Compound & Space group & System & Functional & Remark & Result & observed \\
\hline
ZnO (zinc monoxide) & I4/m, no. 87 & - & PET-OMat-S+D3(BJ) (machine-learned potential) & - & cell volume per atom 14.4 Å³ per atom & ZnO (P63mc): volume = 11.90 Å³/atom (293 K, diffraction) \\
ScAuGe & F$\bar{4}$3m, no. 216 & constrained to the ScAuSn lattice & TASK & - & calculated band gap 0.28 eV & - \\
ScRuNiIn & F-43m & - & BLYP & - & cell volume per atom 16.9 Å³ per atom & - \\
Pt$_{2}$CuZn & P4/mmm, no. 123 & - & LDA & - & lowest zone-center optical phonon frequency (negative if imaginary) 102.7 cm-1 & - \\
ZnGeO3 & P-1 & on the lattice of ZnTiO3 & r²SCAN & - & static dielectric constant 14.9 & - \\
HfCu$_{2}$ & P6/mmm, no. 191 & - & TM & - & cell volume per atom 14.5 Å³ per atom & - \\
In4AlP5 & Imm2 & - & r2SCAN+D3(BJ) & - & orientationally averaged effective hole mass (harmonic average) 0.243 mₑ & - \\
BaSiCl$_{6}$ & Fm$\bar{3}$m, no. 225 & - & rSCAN & doubtful: it includes the strain energy of another functional's geometry & formation energy -1.68 eV atom⁻¹ & - \\